r2SCAN+D3(BJ) gives W2Re2SSe7 (Pm) (+1.2% uniaxial strain along [100]) a distance from S to its farthest first-shell neighbor of 2.398 Å and an average Poisson strain of -0.256 %.
DFT-PBEsol predicts that SiSn (Pmm2) has an elastic Debye temperature θ$_D$ of 285.1 K.
DFT (LDA) predicts that Sn2Si4C5Ge (P3m1) (+1% biaxial strain in the (0001) plane) has a density of electronic states g(E) within roughly 0.4 eV on either side of the Fermi level of 0.170 states/eV per atom.
SCAN predicts that KNaAgI3 (Pmm2) has a m$_e$* of 0.30 m_0.
DFT (LDA) gives wurtzite aluminum arsenide (P6$_3$mc) a computed minimum vertical band gap of 1.726 eV. When AlAs (phase not stated) is measured, the smallest direct gap is 3.13 eV (4 K).
rev-vdW-DF2 predicts that HfSSe (P3m1) (+3% (0001) biaxial strain) has a lowest q = 0 optical phonon frequency ν$_{opt}$ (minus sign if imaginary) of 103.8 cm⁻¹.
PET-OMAD-S+D3(BJ) (machine-learned potential) predicts that SbSI (antimony sulfoiodide) (Pnma) (strained +3% in shear between [010] and [100]) has a total energy per atom referenced to zero strain of 1.511 meV per atom and a τ$_{shear}$ of 0.624 GPa.
DFT-PBE predicts that wurtzite CdO (P63mc) has a volume per atom of 17.2 Å^3/atom. In experiments on CdO (Fm-3m), the volume is 12.94 Å³/atom (diffraction).
Tersoff (force field) gives wurtzite Si$_{0.5}$Ge$_{0.5}$ (P6$_3$mc) a G$_{Hill}$ of 56.95 GPa, an isotropic Young's modulus in the Voigt–Reuss–Hill (VRH) scheme of 140.0 GPa and an energy relative to the Pmc21 phase of 1.98 meV per atom.
DFT-PBE gives ordered PbSe$_{0.5}$Te$_{0.5}$ (P4/mmm) (under uniaxial strain of +1.5% in the [110] direction) (remark: doubtful: the gap is so narrow that the bands may be inverted) a m$_e$* of 0.14 m_0.
DFT (LDA) predicts that 4H-SiC (P63mc) (remark: doubtful: it includes the strain energy of another functional's geometry) has an energy relative to the R3m phase of -596.1 meV per atom.
DFT-r2SCAN gives YAl3O6 (R3) (remark: doubtful) a harmonic mean of the directional hole effective masses of 1.103 m_0.
DFT-r2SCAN predicts that Hf$_2$O$_8$TiV (Cm) (-2% (100) biaxial strain) has a volume per atom of 12.8 Å^3/atom.
HSE06@PBE gives AsBi$_3$Ca$_2$Mg$_4$ (Cm) (+2.4% [001] uniaxial strain, lateral dimensions fixed) a computed minimum vertical band gap of 0.862 eV.
DFT-PBEsol predicts that ordered Ba$_{0.5}$Sr$_{0.5}$Si$_2$ (I$\bar{4}$m2) (-1.5% (001) biaxial strain) has a lattice parameter along the a axis of 4.430 Å, a c lattice constant of 14.00 Å, a mass density of 4.079 g/cc, a mean NN distance of 2.632 Å, a minimum distance from Si to its nearest neighbors of 2.309 Å and a distance from Si to its farthest first-shell neighbor of 2.499 Å.
DFT-r2SCAN gives O$_6$Pt$_3$Zn (Cmmm) a computed energy band gap of 0.48 eV.
RPBE predicts that Li$_2$CO$_3$ (lithium carbonate) (C2/m) (remark: doubtful) has a harmonic mean of the directional hole effective masses of 2.671 m_0.
DFT-PBE predicts that MgO$_6$Sn$_5$ (Cm) (remark: doubtful) has a m$_e$* of 0.44 m_0.
DFT-PBEsol gives Br$_6$Cs$_2$GeHg (P4/mmm) (-3% (001) biaxial strain) a (001) out-of-plane strain of 2.397 %.
DFT-PBE predicts that CrFeB2 (I41md) has a volume per atom of 8.2 Å^3/atom.
DFT-PBE gives Br$_6$Cs$_2$HgPb (P4/mmm) (P = 3 GPa) a volume per atom of 35.7 Å^3/atom.
GW (G0W0@PBE) predicts that BaTiO$_3$ (barium titanate) (Amm2) has a computed minimum vertical band gap of 3.786 eV. In the lab, BaTiO3 (tetragonal, P4mm) shows a smallest direct gap of 3.05 eV (single crystal, 298 K, from k^2 extrapolation, optical absorption edge).
DFT-PBEsol predicts that Al6N5P (P3m1) (+1% biaxial strain in the (0001) plane) has a (0001) out-of-plane strain of -0.677 %.
MS2 gives MoS$_4$Sn (P2/m) (remark: doubtful: it includes the strain energy of another functional's geometry) an E$_{form}$ of -0.43 eV/atom.